{"compound": "BiNaTe₂", "space_group": "R3̄m", "method": "DFT-PBEsol", "formation enthalpy [eV per atom]": -0.52}
{"compound": "Cu₃ScS₃", "space_group": "R3̄", "method": "DFT-PBEsol", "formation enthalpy [eV per atom]": -0.85}
{"compound": "Pd₄GeSi", "space_group": "P6̄m2", "method": "SevenNet-0 (machine-learned potential)", "remark": "without LO-TO splitting", "highest phonon wavenumber at q = 0 (without LO–TO splitting) [cm-1]": 240}
{"compound": "Zn₃MgO₄", "space_group": "Cm", "system": "+1% uniaxial strain along [001]", "method": "LAK", "computed smallest direct gap [eV]": 2.003, "expt.": "Zn3MgO4 (alloy, P63mc): band gap = 3.83 eV (film, optical absorption)"}
{"compound": "AlGaInP₃", "space_group": "Cm", "system": "+0.5% uniaxial strain along [010]", "method": "GFN1-xTB (tight binding)", "cell volume per atom [Å^3/atom]": 23.1}
{"compound": "alpha-HFeO₂", "system": "spins ferromagnetic", "method": "DFT-PBE", "remark": "doubtful", "DOS within ~0.4 eV of E_F [states/eV per atom]": 0.744, "spin polarization around the Fermi energy [%]": -25.26}
{"compound": "Al₅BN₆", "space_group": "R3", "system": "-1.2% uniaxial strain along [0001]", "method": "DFT-PBEsol", "cell volume per atom [Å^3/atom]": 9.5}
{"compound": "rock-salt SnAs", "space_group": "Fm-3m", "method": "revTPSS", "computed bandgap energy [eV]": 0.00}
{"compound": "VNbTaZrC₄", "space_group": "R3m", "method": "DFT-PBEsol", "cell length a [Å]": 3.133, "lattice constant c [Å]": 30.56, "ρ_calc [g/cm³]": 8.900, "average nearest-neighbor distance [Å]": 2.190, "distance from zirconium to the closest atom in its first coordination shell [Å]": 2.278, "longest Zr bond length in the first coordination shell [Å]": 2.297}
{"compound": "NiCoRu", "space_group": "P2₁/m", "system": "+0.5% biaxial strain in the (100) plane", "method": "DFT-PBE", "DOS within ~0.2 eV of E_F [states/eV per atom]": 1.446, "spin polarization around the Fermi energy [%]": -16.67, "largest atomic spin magnetic moment [μ_B]": 1.101}
{"compound": "TaCrMo2N4", "space_group": "P-6m2", "system": "-1.5% uniaxial strain along [11-20]", "method": "DFT-PBEsol", "cell length a [Å]": 2.819, "lattice constant c [Å]": 11.14, "ρ_calc [g/cm³]": 10.52, "average nearest-neighbor distance [Å]": 2.115, "distance from tantalum to the closest atom in its first coordination shell [Å]": 2.161, "longest Ta bond length in the first coordination shell [Å]": 2.171}
{"compound": "arsenic", "space_group": "Pm3̄m", "method": "DFT-r2SCAN", "mean Fermi speed [10⁵ m/s]": 16.79}
{"compound": "Ge₂SiC", "space_group": "Pmm2", "method": "WC", "remark": "without LO-TO splitting", "highest phonon wavenumber at q = 0 (without LO–TO splitting) [cm-1]": 761}
{"compound": "MgBi2O5", "space_group": "Cmcm", "method": "PW91", "DOS within ~0.4 eV of E_F [states/eV per atom]": 0.371}
{"compound": "Ge₂In₂O₅", "space_group": "P3̄m1", "method": "r²SCAN+rVV10", "electron effective mass m* [m₀]": 0.21}
{"compound": "gallium antimonide", "system": "freestanding sheet", "method": "HSE03", "remark": "doubtful: this k-mesh is coarse for a metal", "work function Φ [eV]": 5.35}
{"compound": "AlInSc₂O₆", "space_group": "R3", "system": "+1% biaxial strain in the (0001) plane", "method": "DFT-PBEsol", "remark": "doubtful", "direction-averaged hole mass m_h (harmonic mean) [m₀]": 1.721}
{"compound": "Rb3As5O9", "space_group": "P31m", "method": "DFT-r2SCAN", "formation enthalpy [eV per atom]": -1.53}
{"compound": "GaInAs₂", "space_group": "P3m1", "system": "-2% biaxial strain in the (10-10) plane", "method": "DFT-PBE", "lattice constant c [Å]": 6.807, "ρ_calc [g/cm³]": 5.343, "average nearest-neighbor distance [Å]": 2.514, "distance from indium to the closest atom in its first coordination shell [Å]": 2.604, "longest In bond length in the first coordination shell [Å]": 2.642, "strain perpendicular to the (101̄0) plane [%]": 1.405}
{"compound": "Cd7ZnSe8", "space_group": "P3m1", "system": "+1.2% shear strain between [11-20] and [0001]", "method": "DFT-r2SCAN", "average nearest-neighbor distance [Å]": 2.617, "distance from zinc to the closest atom in its first coordination shell [Å]": 2.457, "longest Zn bond length in the first coordination shell [Å]": 2.574}
{"compound": "GeSSe", "system": "sheet", "method": "PET-OMat-S+D3(BJ) (machine-learned potential)", "formation enthalpy [eV per atom]": -0.16}
{"compound": "InSc₅N₆", "space_group": "C2/m", "method": "MACE-MPA-0+D3(BJ) (machine-learned potential)", "cell volume per atom [Å^3/atom]": 11.4}
{"compound": "CrNb₃Ti₂N₆", "space_group": "Cm", "method": "DFT-PBE", "ρ_calc [g/cm³]": 6.987, "average nearest-neighbor distance [Å]": 2.113, "cell length a [Å]": 9.682, "lattice parameter b [Å]": 4.335, "lattice constant c [Å]": 6.089, "angle β between the conventional lattice vectors a and c [degrees]": 108.3}
{"compound": "Cs2TlBiF6", "space_group": "Fm-3m", "method": "GW (G0W0@PBE)", "computed bandgap energy [eV]": 4.10}
{"compound": "GaNaK₂P₂", "space_group": "Ibam", "system": "+3% uniaxial strain along [010]", "method": "DFT-PBE", "longest P bond length in the first coordination shell [Å]": 2.485, "avg. transverse strain ε_T [%]": -0.785}
{"compound": "CsCl-type ruthenium aluminide", "system": "on the lattice of RuGa", "method": "DFT-r2SCAN", "bulk elastic modulus [GPa]": 207, "expt.": "unstrained RuAl (Pm-3m): bulk modulus = 208 GPa"}
{"compound": "Hg₂Zn₂Se₃Te", "space_group": "Pm", "system": "at 8 GPa", "method": "DFT-PBEsol", "electron effective mass m* [m₀]": 0.13}
{"compound": "VBi₂Pb₇O₁₂", "space_group": "C2", "method": "PBE+U", "formation enthalpy [eV per atom]": -1.53}
{"compound": "CdSnO₂", "space_group": "P4mm", "method": "DFT (LDA)", "direction-averaged hole mass m_h (harmonic mean) [m₀]": 0.724}
{"compound": "Pt5InAs", "space_group": "P4/mmm", "system": "+2% biaxial strain in the (100) plane", "method": "DFT-PBE", "lattice constant c [Å]": 7.298, "ρ_calc [g/cm³]": 16.20, "average nearest-neighbor distance [Å]": 2.641, "distance from arsenic to the closest atom in its first coordination shell [Å]": 2.528, "longest As bond length in the first coordination shell [Å]": 2.589, "strain perpendicular to the (100) plane [%]": -2.575, "expt.": "unstrained Pt5InAs (P4/mmm): a = 3.998, c = 7.06 Å (powder XRD)"}
{"compound": "GeSb₂S₄", "space_group": "R3̄m", "method": "PET-MAD-S 1.6 (machine-learned potential)", "remark": "doubtful: it includes the strain energy of another functional's geometry", "formation enthalpy [eV per atom]": -0.05}
{"compound": "AlIn₆N₇", "space_group": "I4̄m2", "method": "PET-OMAD-S (machine-learned potential)", "remark": "without LO-TO splitting", "highest phonon wavenumber at q = 0 (without LO–TO splitting) [cm-1]": 624}